Computed values

tetragonal Hf3Co2Cu2Sb4 (space group P-4m2) by hybrid DFT (HSE06) -> calculated bandgap energy 0.41 eV
orthorhombic CH2B3N3 (space group Pmm2) by r2SCAN+rVV10 -> calculated bandgap energy 4.81 eV
Rb4LiSn8TeI2Cl17 (space group P1) by HSEsol -> calculated bandgap energy 2.86 eV
orthorhombic Sm3RhO7 (space group Cmcm) by hybrid DFT (HSE06) (remark: 4f levels left out) -> calculated bandgap energy 0.91 eV
AuSiAs (space group R3m) by hybrid DFT (HSE06) -> calculated bandgap energy 1.33 eV
monoclinic BaCaSiO3(CN2) (space group Cc) by PBE0 -> calculated bandgap energy 5.58 eV
monoclinic RbCo5S8 (space group C2/m) by hybrid DFT (HSE06) -> calculated bandgap energy 1.27 eV
pseudo-scheelite cesium perrhenate by hybrid DFT (HSE06) -> calculated bandgap energy 5.97 eV
Sn3TeSe2 (space group Pnma) by hybrid DFT (HSE06) -> calculated bandgap energy 0.84 eV
monoclinic Sr5Mg4NiMn6Pt4O30 (space group C2/m) by hybrid DFT (HSE06) -> calculated bandgap energy 2.88 eV
trigonal BiTh3Te2 (space group P-3m1) by r2SCAN+rVV10 -> calculated bandgap energy 0.00 eV
rhombohedral LiScTi2O6 (space group R-3) by PBE0 -> calculated bandgap energy 6.10 eV
rhombohedral zinc indium sulfide (ZnIn2S4) (space group R3m) by hybrid DFT (HSE06) -> calculated bandgap energy 1.08 eV [measured: ZnIn2S4 (hexagonal, P63mc): band gap 2.4 eV (powder, UV-vis diffuse reflectance)]
Mg6HfV2O10 (space group P21/m) by r2SCANh -> calculated bandgap energy 2.28 eV
monoclinic Ba2WO4(O2) (space group P2_1/c) by G0W0 with spin-orbit coupling -> calculated bandgap energy 5.05 eV
monoclinic Tl5AlO4 (space group P2_1/c) by hybrid DFT (HSE06) -> calculated bandgap energy 2.39 eV